GFN1-xTB (tight binding) predicts that β-Si3N4 (space group P63/m) (+1.2% uniaxial strain along [1-100]) has a hole effective mass m_h* harmonically averaged over directions of 1.721 m₀, an energy relative to the unstrained structure of 1.191 meV per atom and a σ (uniaxial, tension positive) of 2.823 GPa.

DFT-LDA gives InCuNiSn (space group Pmn21) a calculated energy gap of 0.0 eV.

PBE0@PBE predicts that a sheet of InGaSe2 has an E_vac − E_VBM of 6.7 eV.

DFT (r2SCAN) gives Hg6S2SeTe3 (space group Cm) (+2% biaxial strain in the (001) plane) a calculated energy gap of 0.0 eV.

rSCAN gives Ta3WO8 (space group Cmmm) a calculated energy gap of 0.0 eV.

HSE06@PBE gives NaNbO3 (sodium niobium oxide) (space group Amm2) a calculated energy gap of 3.9 eV. In the lab, NaNbO3 (Pbcm) shows a band gap of 3.26 eV.

MACE-MPA-0 (machine-learned potential) predicts that GeZr2SiO8 (space group Imm2) has a ΔE relative to the Cmm2 ordered structure (60% unlike pairs) of -7.104 meV per atom.

DFT (PBE) gives hexagonal WSi2 (space group P6222) (-3.6% biaxial strain in the (0001) plane) (remark: without LO-TO splitting) an ω_max(Γ) of 460 1/cm. As measured, WSi2 (I4/mmm) has a highest zone-centre phonon of 450 cm⁻¹ (film, Raman scattering).

PET-MAD-S 1.6 (machine-learned potential) gives Mg2PBr (space group P3m1) a bulk elastic modulus of 51 GPa.

DFT (PBE) predicts that CaMgZnN2 (space group P2/c) has a hole effective mass m_h* harmonically averaged over directions of 0.410 m₀, a Voigt–Reuss–Hill shear modulus of 74.55 GPa, a Young's modulus (Voigt–Reuss–Hill average) of 182.1 GPa, a Poisson's ratio ν_H in the Hill approximation of 0.221 and a longitudinal sound velocity v_l (polycrystalline) of 7.194 km s⁻¹.

DFT (PBEsol) predicts that Ta2As3P (space group Cm) (-1% uniaxial strain along [001]) has a maximum distance from As to its first-shell neighbors of 3.022 Å and a ⟨ε_⊥⟩ of 0.216 %.

PBE+D3 gives La2S2Te (space group I4/mmm) (at 4 GPa) a hole effective mass m_h* harmonically averaged over directions of 0.330 m₀.

DFT-LDA predicts that ZrVPt2Si2 (space group Pmn21) (spins ferromagnetic) has a net spin moment of 0.2 μ_B/atom.

DFT (PBE) predicts that hcp Ag (space group P63/mmc) has a volume of 18 Å³/atom. When it is measured, the volume is 17.81 Å³/atom (diffraction).

DFT (r2SCAN) predicts that NaLuS2 (sodium lutetium sulfide) (space group R-3m) (+2.4% shear strain between [1-100] and [11-20]) (remark: without LO-TO splitting) has an ω_max(Γ) of 290 1/cm.

MACE-MPA-0 (machine-learned potential) predicts that YB6 (yttrium hexaboride) (space group Pm-3m) has a ΔE_f of -0.4 eV atom⁻¹.

DFT-LDA gives Pb2NbSnO6 (space group P4/mmm) (remark: doubtful: it includes the strain energy of another functional's geometry) a ΔE_f of -2.0 eV atom⁻¹.

DFT (PBE) predicts that SrPbZrSnO6 (space group I-4) (remark: without LO-TO splitting) has an ω_max(Γ) of 742 1/cm.

SevenNet-l3i5 (machine-learned potential) gives HfWFe2 (space group P4/mmm) a volume of 15 Å³/atom.

DFT (PBEsol) gives AgSbTeSe (space group R3m) (remark: doubtful) a DOS near E_F (about ±0.2 eV) of 0.184 states/eV per atom.

SCAN predicts that AgCrSSe (space group R3m) (at 6 GPa) has a maximum site-projected spin moment of 2.971 μ_B.

PET-MAD-S 1.6 (machine-learned potential) predicts that TiNbGe2Si2 (space group F222) (-1% uniaxial strain along [010]) has a volume of 15 Å³/atom.

DFT (r2SCAN) predicts that Ca3Hg2 (space group P4/mbm) (+0.75% biaxial strain in the (110) plane) has a DOS near E_F (about ±0.2 eV) of 0.757 states/eV per atom.

DFT (PBEsol) predicts that w-boron nitride has a C33 of 1053 GPa, a C44 of 334.2 GPa, a Poisson's ratio ν_H in the Hill approximation of 0.121, an empirically estimated Vickers hardness of 59.02 GPa, a longitudinal sound velocity v_l (polycrystalline) of 16.09 km s⁻¹ and a transverse wave speed c_T in a polycrystalline solid of 10.56 km s⁻¹. Experiment gives BN (P63mc) a Knoop hardness of 3400 kgf/mm², or 33.34 GPa (wurtzite), a longitudinal speed of sound of 16000 m/s (wurtzite, orientational average, inelastic X-ray scattering) and a transverse speed of sound of 11450 m/s, or 11.45 km/s (wurtzite, orientational average, inelastic X-ray scattering). Experiment gives BN (cubic, F-43m) a Poisson's ratio of 0.121 (298 K, isotropic aggregate average from single-crystal elastic constants).

WC predicts that HgBe2SeTe2 (space group I-4m2) has a volume of 24 Å³/atom.

PBE+U predicts that AuVF4 (space group Pmmn) has a volume of 18 Å³/atom.

DFT (PBEsol) predicts that TaWN2 (space group Pmm2) (+0.5% biaxial strain in the (010) plane) has a wavenumber of the lowest-lying optical phonon at the Brillouin zone centre (negative if imaginary) of 137.2 1/cm.

DFT (PBEsol) gives tetragonal BFO a maximum site-projected spin moment of 3.640 μ_B. Experiment gives BiFeO3 (perovskite, R3c) an ordered moment of 3.7 μB (for Fe, neutron diffraction).

DFT-LDA gives SrCaNi5Zn5 (space group Cmm2) (+1.5% uniaxial strain along [100]) a volume of 15 Å³/atom.

DFT (PBE) predicts that TiZr2NbSi4 (space group Pmm2) has a volume of 17 Å³/atom.

GFN1-xTB (tight binding) predicts that WNbS3Se (space group Cm) has a wavenumber of the lowest-lying optical phonon at the Brillouin zone centre (negative if imaginary) of 22.59 1/cm.

DFT (r2SCAN) gives Hf6TaNbC8 (space group C2/m) (-4.5% biaxial strain in the (001) plane, other dimensions held) a DOS near E_F (about ±0.4 eV) of 0.198 states/eV per atom and an average in-plane stress (tensile positive) of -37.43 GPa.